{"compound": "orthorhombic hafnium monosilicide (HfSi)", "space_group": "Cmcm", "system": "(001) slab", "method": "r2SCAN", "surface energy σ [J/m²]": 1.93}
{"compound": "Bi7AlV24O72", "space_group": "C2", "method": "r2SCAN", "average volume per atom [Å^3/atom]": 14.8}
{"compound": "GaMo4Te4Se4", "space_group": "F-43m", "method": "r2SCAN", "remark": "the magnetic order is undecided", "net magnetic moment μ [Bohr magnetons per atom]": 0.08}
{"compound": "cubic Tm4Ir7Ge6 (111) surface", "space_group": "Im-3m", "method": "r2SCAN", "surface energy σ [J/m²]": 1.79}
{"compound": "Zr3CP", "space_group": "Cmcm", "method": "r2SCAN", "shear modulus of elasticity [GPa]": 104, "E [GPa]": 259}
{"compound": "MoSi2-type HfPd2 (110) surface", "method": "RPA, on RPBE's structures", "CO adsorption energy E_ads calculated within the random-phase approximation (RPA) [eV]": -0.79}
{"compound": "cubic MgPdZn2", "space_group": "Fm-3m", "method": "r2SCAN+rVV10", "density [g/cm3]": 7.38, "energy relative to competing phases [meV per atom]": 82, "cohesive energy E_c [eV/atom]": 2.77, "electronic density of states at the Fermi level N(E_F) [per eV per atom]": 0.26}
{"compound": "orthorhombic BiIn2Te3", "space_group": "Immm", "system": "Br interstitial", "method": "r2SCAN", "remark": "sensitive to the k-mesh", "Br–host binding energy for a single guest atom [eV]": -0.65}
{"compound": "monoclinic Sr15ZnGe16O48", "space_group": "Cm", "method": "r2SCANh", "ΔE_f [eV/atom]": -2.38}
{"compound": "delafossite CuScO2", "space_group": "R-3m", "system": "(01-12) surface", "method": "the study of adsorption in HSE06+D4 (starting from r2SCAN's structures)", "HSE06+D4 adsorption energy of hydrogen [eV]": 1.11}
{"compound": "hexagonal BaSb2O(BO3)2 (0001) surface", "space_group": "P63/m", "method": "r2SCAN+rVV10", "surface energy σ [J/m²]": 0.20}
{"compound": "rock salt scandium monosulphide", "space_group": "Fm-3m", "system": "compare: structure", "method": "LDA", "V_LDA [Å^3/atom]": 16.56, "LDA formation energy [eV/atom]": -2.104, "measured": "volume = 17.23 Å³/atom (diffraction), formation enthalpy = -413 kJ/mol (powder, 298 K, mass-loss Knudsen effusion)"}
{"compound": "tetragonal ordered Ni3Sn0.5Si0.5", "space_group": "P4/mmm", "method": "r2SCAN", "shear modulus of elasticity [GPa]": 94, "E [GPa]": 246}
{"compound": "rhombohedral Ba24Sr7MgO32", "space_group": "R3m", "method": "r2SCAN0", "ΔE_f [eV/atom]": -2.75}
{"compound": "orthorhombic ZrTi2N", "space_group": "Cmcm", "system": "spin polarization neglected", "method": "r2SCAN", "density [g/cm3]": 5.56, "cohesive energy E_c [eV/atom]": 5.96, "electronic density of states at the Fermi level N(E_F) [per eV per atom]": 0.867}
{"compound": "CuInSiTe4", "space_group": "I-4", "method": "r2SCANh", "average volume per atom [Å^3/atom]": 31.6}
{"compound": "rhombohedral Ba2PbB6O12", "space_group": "R-3", "method": "DD-r2SCANH with spin-orbit coupling", "computed bandgap [eV]": 6.58}
{"compound": "Ba4PtO6", "space_group": "R-3c", "method": "r2SCAN", "bulk elastic modulus [GPa]": 86}
{"compound": "trigonal SrPdTeO6", "space_group": "P312", "system": "Pd vacancy", "method": "r2SCAN, against HSE06's band edges", "donor ionization energy ΔE_D from the conduction band edge [eV]": 2.29, "acceptor level position above E_v [eV]": 2.02, "distance of the deepest charge transition level from the closer band edge [eV]": 1.40}
{"compound": "orthorhombic SrAg6O4 (111) surface", "space_group": "Pnna", "method": "r2SCAN", "surface energy σ [J/m²]": 0.79}
{"compound": "MgZn4O5", "space_group": "P3m1", "method": "HSE06", "net magnetic moment μ [Bohr magnetons per atom]": 0.00}
{"compound": "tetragonal TiZn8Ge3Si4P16 (101) surface", "space_group": "I-4", "method": "r2SCAN", "remark": "may be polar", "surface energy σ [J/m²]": 1.04}
{"compound": "tetragonal Zr4CuAl (001) surface", "space_group": "P4/mmm", "method": "r2SCAN", "surface energy σ [J/m²]": 2.06}
{"compound": "triclinic Cu7MnCr8O32", "space_group": "P-1", "method": "r2SCANh", "computed bandgap [eV]": 1.21}
{"compound": "delafossite silver aluminium oxide", "space_group": "R-3m", "method": "r2SCAN+rVV10", "net magnetic moment μ [Bohr magnetons per atom]": 0.00}
{"compound": "orthorhombic Ca2Cu2Ga", "space_group": "Immm", "method": "r2SCAN", "shear modulus of elasticity [GPa]": 29, "E [GPa]": 74}
{"compound": "hexagonal dihafnium sulfide (Hf2S)", "space_group": "P63/mmc", "method": "r2SCAN", "average volume per atom [Å^3/atom]": 19.4}
{"compound": "pseudobrookite iron(III) titanate", "method": "r2SCAN+U+rVV10", "density [g/cm3]": 4.37, "energy relative to competing phases [meV per atom]": 42, "measured": "density = 4.39 g/cm³ (pseudobrookite, calculated from unit cell, X-ray)"}
{"compound": "rhombohedral CdGaAsS", "space_group": "R3m", "method": "r2SCAN+rVV10", "ΔE_f [eV/atom]": -0.60}
{"compound": "tetragonal Sr5Tl3 (112) surface", "space_group": "I4/mcm", "method": "PBEsol", "surface energy σ [J/m²]": 0.49}
{"compound": "triclinic YWO4Br", "space_group": "P-1", "method": "HSE06", "computed lowest direct bandgap [eV]": 4.12, "computed SOC-corrected band gap [eV]": 3.82, "density [g/cm3]": 5.46, "energy relative to competing phases [meV per atom]": 14}
{"compound": "orthorhombic ordered Mg0.6Hg0.4Se", "space_group": "Cmc21", "method": "DD-r2SCANH with spin-orbit coupling", "computed bandgap [eV]": 2.42}